Calculated properties

crystal, space group, system, method, remark, result, experiment
In3SbAs2, I-4m2, -, DFT-PBEsol, -, lowest optical phonon at the zone centre (negative if imaginary) 39.50 cm⁻¹; mean lattice thermal conductivity at 300 K 10.48 W/(m K); lattice thermal conductivity across the c axis at 300 K 11.34 W/(m K); lattice thermal conductivity along the c axis at 300 K 8.755 W/(m K); mean lattice thermal conductivity at 300 K with a single isotope of each element 10.51 W/(m K), -
ordered AlP0.4As0.6, I-4m2, at 3 GPa, DFT-PBEsol, -, volume 21.1 Å³ per atom, -
ordered Rb2S0.5Se0.5, R-3m, on the lattice of Cs4SSe, mBJ, -, calculated smallest direct gap 3.894 eV, -
Mg2ZrLi, P4/mmm, -, HSE12, -, calculated band gap 0.00 eV, -
Ti2BiSbAs2, Cm, -, r2SCAN+rVV10, -, density of states within about 0.4 eV of the Fermi level 0.323 states/eV per atom; energy of mixing from Ti2BiSb3 and Ti2BiAs3 in the Fmm2 structure 9.206 meV/atom, -
YPd, Cmcm, -, DFT-PBEsol, -, volume 21.6 Å³ per atom, -
Cr3Co4Zn, R-3m, -, PBEsol+DMFT, -, largest lasting moment of a d shell in the paramagnet 1.921 μB; largest instantaneous moment of a d shell 2.723 μB; mass enhancement of the quasiparticles 3.163, -
ordered PbSi0.5Ge1.5, Cm, -, PET-MAD-S 1.6 (machine-learned potential), -, bulk modulus 51 GPa, -
SrSnNb2O8, C2/m, -, DFT (r2SCAN), doubtful, hole mass (harmonic mean over directions) 1.700 m_e, -
ZrSc5C3, Cm, -, DFT (r2SCAN), -, density of states within about 0.4 eV of the Fermi level 0.631 states/eV per atom; highest zone-centre vibration of the computed cell 575.8 cm⁻¹; energy of mixing from Sc2C and Zr2C in the R-3m structure 0.365 meV/atom, -
MgHfIrRh, F-43m, -, hybrid DFT (HSE06), without LO-TO splitting, top optical phonon 307 cm⁻¹, -
AlGa2NO7, Cm, -, SevenNet-0 (machine-learned potential), -, lowest optical phonon at the zone centre (negative if imaginary) -112.8 cm⁻¹, -
ordered Rb1.25Na0.75S, Pm, -, r2SCANh, -, calculated band gap 2.80 eV, -
rock-salt AgCl, -, +0.8% uniaxial strain along [111], PBEsol+D3, -, calculated band gap 0.71 eV, unstrained AgCl (Fm-3m): band gap = 3.25 eV
BaPbF4, P4/mmm, -, PBEsol+D3, -, volume 18.1 Å³ per atom, -
RbHI2, I4/mcm, -, DFT-PBEsol, -, static permittivity 8.0, -
Fe4ZnGa3Al4, Imm2, -, DFT-PBEsol, -, density 6.720 g/cm³; mean distance to the nearest neighbour 2.451 Å; lattice constant a 4.218 Å; lattice constant b 8.421 Å; lattice constant c 8.431 Å; mean distance from Ga to its 14 nearest neighbours 2.715 Å, -
InTaF6, R-3m, -, DFT (r2SCAN), -, volume 16.9 Å³ per atom, -
Ca3LaFe4C4, I4mm, -1.5% biaxial strain in the (100) plane, r2SCAN+SOC, -, volume 15.9 Å³ per atom, -
Mg2CuInS4, I-42m, -, DFT-PBEsol, -, elastic constant C44 30.19 GPa; Poisson's ratio (Hill average) 0.355; longitudinal speed of sound in a polycrystal 5.259 km/s; transverse speed of sound in a polycrystal 2.493 km/s; elastic Debye temperature 299.7 K, -
In2Ga3P3As2, R3m, -, hybrid DFT (HSE06), -, calculated smallest direct gap 0.958 eV, -
TaMo5, P2/m, -2% uniaxial strain along [100], EAM (force field), -, "energy relative to the unstrained cell 5.910 meV/atom; uniaxial stress, positive in tension -5.903 GPa", -
ordered K3Au2Br0.5Cl0.5, I4/mmm, -, BEEF-vdW, -, elastic Debye temperature 136.2 K, -
MgGeN2, R-3m, +1% uniaxial strain along [11-20], HSE06@PBE, -, calculated band gap 3.51 eV, "MgGeN2 (Pna21): band gap = 4.28 eV (film, optical transmittance)"
Na2PbCdCl6, R3, +0.5% uniaxial strain along [1-100], DFT (r2SCAN), -, "energy relative to the unstrained cell 0.049 meV/atom; uniaxial stress, positive in tension 0.120 GPa", -
K2GeBr4, C2/m, -0.5% biaxial strain in the (001) plane, DFT-PBEsol, without LO-TO splitting, top optical phonon 157 cm⁻¹, -
Rb2LiBi, Cmcm, -, DFT (r2SCAN), -, volume 41.6 Å³ per atom, -
ZnS, P3m1, "+2.4% biaxial strain in the (0001) plane, other dimensions held", GW (G₀W₀@PBE), -, calculated smallest direct gap 3.070 eV, "unstrained ZnS (zinc blende, F-43m): band gap = 3.68 eV (direct, bulk)"
ordered Hf0.75Ti0.25Ir, Imm2, "-1.5% biaxial strain in the (100) plane, other dimensions held", mBEEF, -, calculated band gap 0.00 eV, -
Li3H3N2, Pm, -, DD-r2SCANH, -, calculated band gap 4.87 eV, -
ZnSm2Y, P4mm, on the lattice of MgSm2Y, PET-OMat-S (machine-learned potential), -, lowest optical phonon at the zone centre (negative if imaginary) 68.50 cm⁻¹, -
Ag2Al, C2/m, -, DFT (r2SCAN), -, lowest optical phonon at the zone centre (negative if imaginary) 61.99 cm⁻¹, -